First-principles data

- Ag2 Co1 Cu1 in P-6m2: EAM (force field) lowest ω_opt(Γ) (< 0 if imaginary) 56.47 cm^-1
- Mg1 O2 Pb1 in P4mm: vdW-DF-cx (remark: doubtful: it relaxed to a cell whose proportions differ from the given one's by over 8%) directional harmonic mean hole mass ⟨1/mh*⟩⁻¹ 0.969 m₀, isotropic shear modulus μ (Hill approximation) 18.21 GPa, modulus of elasticity (Hill average) 47.37 GPa, C11 121.2 GPa, C12 106.9 GPa
- Mo1 Se2, two-dimensional structure: WC directional harmonic mean hole mass ⟨1/mh*⟩⁻¹ 0.608 m₀
- ordered W₀.₅Mo₀.₅Se₂ in Pmmn, uniaxially strained by -1.5% along [001]: PBE+D3(BJ) cell length a 3.289 Å, b lattice parameter 12.79 Å, c lattice constant 5.595 Å, mass density 8.408 g/cc, mean nearest-neighbour (NN) spacing 2.519 Å, shortest W–X distance (X in the first shell) 2.518 Å
- MnO2 in P42nm: PBE0 largest single-site spin moment (m_max) 2.533 μ_B; vs expt.: MnO2 (rutile, P42/mnm): ordered moment 2.34 μB (for Mn, neutron scattering)
- Hf2 La1 Na1 O6 in Amm2: HSE06 calculated minimum direct energy gap 5.573 eV
- In3GaSe4, sheet: HSE06@PBE ionization energy 6.4 eV
- NiCuAl2 in Cm: PBE mean density of states in a window of roughly ±0.2 eV centred on EF 0.236 states/eV per atom, Fermi velocity averaged over the Fermi surface 8.147 10⁵ m/s, isotropically averaged Drude plasma energy 6.056 eV, (ρλ)_avg over directions 12.32 10⁻¹⁶ Ω m²